DFT results

Formula & Space group & Method & Result & measured \\
\hline
CsPbI₂Br & #62 & PBE & cell parameter a 9.113 Å; cell length b 11.841 Å; lattice constant c 8.771 Å & - \\
α-GeTe & R3m & vdW-DF2 & cell parameter a 4.362 Å; lattice constant c 12.302 Å & a = 4.156, c = 10.663 Å (rhombohedral) \\